DFT results

r2SCAN meta-GGA predicts that PTlF6 in R-3 has a mean atomic volume of 21.4 A^3/atom. When PTlF6 (Pa-3) is measured, the volume is 15.64 Å³/atom (diffraction).

r2SCAN meta-GGA predicts that YIr2P2 in P4/nmm has a mean atomic volume of 16.1 A^3/atom.

rVV10 gives CS14 in R-3m (pressurized to 0.5 GPa) a mean atomic volume of 24.6 A^3/atom. Experiment gives CS14 (R-3m) at ambient pressure a volume of 25.30 Å³/atom (diffraction).

SCAN+rVV10 predicts that Ga4BP5 in I-4m2 has a mean atomic volume of 18.2 A^3/atom.

r2SCAN meta-GGA gives Ga2AsBi in I-42d a mean atomic volume of 27.0 A^3/atom.

HSE06 hybrid DFT gives PtRh3Al in Imm2 a mean atomic volume of 13.9 A^3/atom.

HSE06 hybrid DFT gives IrRu in P-3m1 a mean atomic volume of 13.6 A^3/atom.

DFT (PBEsol) predicts that GdAsSO2 in Cm has a mean atomic volume of 17.1 A^3/atom.

SevenNet-0+D3(BJ) (machine-learned potential) predicts that CH4N2S in P4/nmm has a mean atomic volume of 10.3 A^3/atom.

DFT (PBEsol) predicts that tetragonal AgInS2 (-1.5% [110] uniaxial strain) has a mean atomic volume of 23.7 A^3/atom. In experiments on unstrained AgInS2 (I-42d), the volume is 24.16 Å³/atom (diffraction).

r2SCAN meta-GGA gives AgZn2GaO4 in I-42m (pressurized to 16 GPa) a mean atomic volume of 11.0 A^3/atom.

DFT-LDA gives Ag2In4BiSbSe4 in C222 a mean atomic volume of 29.5 A^3/atom.

DFT-LDA gives KHSeO3 in P-1 a mean atomic volume of 12.6 A^3/atom.

HSE06 hybrid DFT gives AgZnNbO4 in I-4 a mean atomic volume of 16.9 A^3/atom.

DFT (PBEsol) predicts that WAs2 in Pa-3 has a mean atomic volume of 19.4 A^3/atom.

OFR2 predicts that KAgPtF6 in P312 has a mean atomic volume of 17.1 A^3/atom.